NaLi2AsO4 [Pmn21] was studied in DFT (r2SCAN), where its bulk modulus B_0 equals 62 GPa. Within DFT (r2SCAN), the (201) face of B4C (tetraboron carbide) [Cm] (remark: may be polar) is found to have a specific surface energy of 3.62 J m-2. Within DFT (r2SCAN), Hf2NiAs (10-1) [P2_1/m] (spin polarization neglected) is found to have a work function φ of 4.20 eV. WMoO4 [Cmmm] was studied in r2SCAN+U, where its V/N equals 11.8 Å³/atom. Hg2SnSiP4 [I-4] was studied in hybrid DFT (HSE06), where its calculated smallest direct gap equals 1.17 eV. Within DFT (r2SCAN), beta-tin(II) tetraborate (100) is found to have a specific surface energy of 0.67 J m-2. Ti5Ga3 [P6_3/mcm] was studied in DFT (r2SCAN), where its V/N equals 16.4 Å³/atom. In experiments on Ti5Ga3 (P63/mcm), the volume is 16.55 Å³/atom (diffraction). BaLaAgS3 [Pnma] was studied in G0W0 with spin-orbit coupling, where its calculated VBM–CBM gap equals 2.98 eV. β-boric oxide was studied in hybrid DFT (HSE06), where its calculated VBM–CBM gap equals 10.64 eV. As measured, B2O3 (amorphous) has an optical gap of 7.2 eV. Within DFT (r2SCAN), CuGe2P3 (001) [Cc] (remark: may be polar) is found to have a specific surface energy of 0.89 J m-2. Ba4P2O [I4/mmm] was studied in r2SCAN+rVV10, where its V/N equals 31.3 Å³/atom. As2Te5 [Fdd2] was studied in hybrid DFT (HSE06), where its calculated smallest direct gap equals 1.52 eV. Within DFT (r2SCAN), Pd4Al3Ge [R3] is found to have a mass density of 8.25 g cm⁻³, an E_hull (compound itself excluded from the hull) of 24 meV/atom, a cohesive energy of 4.66 eV per atom and a DOS(E_F) of 0.20 per eV per atom. K2AuBi (100) [Cmcm] was studied in DFT (r2SCAN), where its ionisation energy equals 1.93 eV. NaSr3RuO6 (01-12) [R-3c] was studied in DFT (r2SCAN), where its specific surface energy equals 1.15 J m-2. Within r2SCAN+rVV10, Sb(SH)S [Pnma] is found to have a V/N of 20.2 Å³/atom. Mg3Hg [P6_3/mmc] was studied in DFT (r2SCAN), where its mass density equals 5.29 g cm⁻³, its E_hull (compound itself excluded from the hull) equals 27 meV/atom, its cohesive energy equals 1.55 eV per atom and its DOS(E_F) equals 0.25 per eV per atom. HfVO4 [P2/c] was studied in hybrid DFT (HSE06), where its calculated VBM–CBM gap equals 2.77 eV. The (130) surface of Mg2Ni7 [C2/m] was studied in DFT (PBEsol), where its specific surface energy equals 1.98 J m-2. Mn2Pd5Zn (010) [Pbam] was studied in DFT (r2SCAN), where its work function φ equals 4.40 eV. BaNi4O8 [R-3m] was studied in G0W0 from HSE06, where its smallest direct QP gap between same-spin bands from one-shot GW on HSE06 equals 2.02 eV, its exchange splitting of the conduction band minimum from G0W0 on top of HSE06 equals 0.00 eV, its bandgap from single-shot GW on top of HSE06 equals 2.02 eV and its splitting between majority- and minority-spin valence band edges in HSE06-based G0W0 equals 0.00 eV. Within hybrid DFT (HSE06), Cu(CO3)(OH) [P6_3/m] is found to have a calculated VBM–CBM gap of 1.58 eV. Ba2Sb2O7 (121) [Imma] was studied in DFT (r2SCAN) (remark: may be polar), where its specific surface energy equals 1.23 J m-2. Within DFT (r2SCAN), Rh7In (110) [Fm-3m] is found to have a specific surface energy of 2.18 J m-2. Cu4SnP10 [R3m] was studied in hybrid DFT (HSE06), where its calculated VBM–CBM gap equals 1.04 eV. Within DFT (r2SCAN), YFe2Al [Pmma] (remark: the magnetic order is undecided) is found to have a largest site-resolved magnetic moment of 2.50 μ_B, a magnetization of 0.71 T, a magnitude of the spin polarisation P at the Fermi energy of 9 % and a FM stabilisation energy against the most favourable competing order of 3 meV per magnetic atom. Within DFT (r2SCAN), the (110) surface of NbSiO4 [I41/amd] is found to have a specific surface energy of 1.12 J m-2. Hf3Te2 [I4/mmm] was studied in r2SCAN+rVV10, where its bulk modulus B_0 equals 56 GPa. CrGeSbO6 [P4_2nm] was studied in r2SCAN+U, where its mass density equals 6.15 g cm⁻³ and its E_hull (compound itself excluded from the hull) equals -1 meV/atom. Cs2TeSe4 [C2/m] was studied in r2SCAN+rVV10, where its mass density equals 4.79 g cm⁻³, its E_hull (compound itself excluded from the hull) equals -15 meV/atom and its cohesive energy equals 2.90 eV per atom. BaCa2Ti2H14 [I4/mmm] was studied in derived from the RPA on formation and cohesion (on r2SCAN's orbitals), where its formation energy per hydrogen atom in the random phase approximation equals -0.691 eV. Within AFQMC on cohesion (with the RPA's size correction), Ba2SrTeO6 [R-3] is found to have an AFQMC cohesive energy of 5.03 eV per atom and a correlation share of E_coh of 43 %.